gamma-N | rev-vdW-DF2 | atomic volume 20.4 Å^3/atom
PbBa4SeI2 [P2/m], biaxial ε∥ = -1.5%, (001) plane | HSE12s | computed bandgap 0.00 eV
AgAlO2 [Pna21], +1% biaxial strain in the (001) plane | r2SCAN | atomic volume 12.8 Å^3/atom [measured: unstrained AgAlO2 (Pna21): volume 12.73 Å³/atom (diffraction)]
Ca2Ni4AgBi3 [P-4m2] | PBEsol | near-Fermi-level density of states (DOS, window half-width ≈ 0.2 eV) 0.558 states/eV per atom